Simulation summary

| Compound | Space group | experiment | Theory | Remark | Average volume per atom [A^3/atom] |
|---|---|---|---|---|---|
| VSi | Fm-3m, #225 | - | SevenNet-0 (machine-learned potential) | - | 14.7 |
| rhombohedral MoS2 | - | volume 17.68 Å³/atom (diffraction) | GFN1-xTB (tight binding) | doubtful: it relaxed to a cell whose proportions differ from the given one's by over 8% | 17.8 |